GFN1-xTB (tight binding) run on HfTi₃O₈ (Cm, #8), (100) plane strained biaxially by +1% finished: calculated energy band gap = 1.76 eV
PBEsol run on TaNb₅AsP₅ (Cm, #8), (010) plane strained biaxially by +0.75% finished: E_strained − E_unstrained = 1.704 meV per atom, average in-plane stress (tensile positive) = 2.400 GPa
AM05 run on HfTa₂C₃ (P3̄m1, #164) finished: V/N = 11.3 Å3/atom
PBE+D3 run on rock salt SrO finished: polycrystalline Poisson's ratio ν (Hill average) = 0.234, longitudinal sound velocity v_l (polycrystalline) = 5.758 km/s, shear sound speed (polycrystalline) = 3.395 km/s, Debye temperature (elastic) = 433.9 K [experimental value: Poisson's ratio = 0.21 (cubic, polycrystal, 293 K), longitudinal speed of sound = 5.674 km/s (rock salt, single crystal, 300 K, Hill average from single-crystal constants, ultrasonic pulse), transverse speed of sound = 3.43 km/s (rock salt, single crystal, 300 K, Hill average from single-crystal constants, ultrasonic pulse), Debye temperature = 438.1 K (rock salt, 298 K, from elastic constants, Hill average of single-crystal elastic constants, ultrasonic pulse)]
PBEsol run on Ba2TiSnO6 (P4/mmm), -0.75% uniaxial strain along [100] finished: c = 8.113 Å, density ρ = 6.684 g/cm³, mean nearest-neighbour (NN) spacing = 2.162 Å, minimum first-shell distance around Ti = 1.950 Å, maximum first-shell bond length around titanium = 2.038 Å, average lateral strain = 0.189 %
LDA run on TiTaGe₂Si₂ (F222, #22), uniaxially strained by -2.25% along [100] finished: DOS near E_F (about ±0.2 eV) = 0.285 states/eV per atom
PET-OMat-S (machine-learned potential) run on Ge7Si (P3m1) finished: V/N = 23.4 Å3/atom
PBEsol run on white tin (Sn) finished: unit-cell edge length a = 5.825 Å, c = 3.167 Å, density ρ = 7.337 g/cm³, mean nearest-neighbour (NN) spacing = 3.018 Å, minimum first-shell distance around Sn = 3.018 Å, maximum first-shell bond length around tin = 3.167 Å [experimental value: a = 5.83, c = 3.182 Å (beta-Sn, tetragonal, powder, XRD), density = 7.31 g/cm³ (white, tetragonal, 298 K)]
MACE-MPA-0 (machine-learned potential) run on K₂Si₄O₉ (P1̄, #2), uniaxially strained by -1.6% along [100] finished: V/N = 16.6 Å3/atom [experimental value: unstrained K2Si4O9 (P63/m): volume = 12.00 Å³/atom (diffraction)]
r2SCAN run on Ni (Fm-3m) finished: V/N = 10.5 Å3/atom [experimental value: volume = 10.94 Å³/atom (diffraction)]
r2SCAN run on NiPtAu₂ (P6̄m2, #187) finished: net magnetization = 0.20 μB/atom
PBE run on Cu2InGaO4 (P-3m1), +2.4% biaxial strain in the (0001) plane, other dimensions held finished: lowest q = 0 optical phonon frequency ν_opt (minus sign if imaginary) = 46.27 cm⁻¹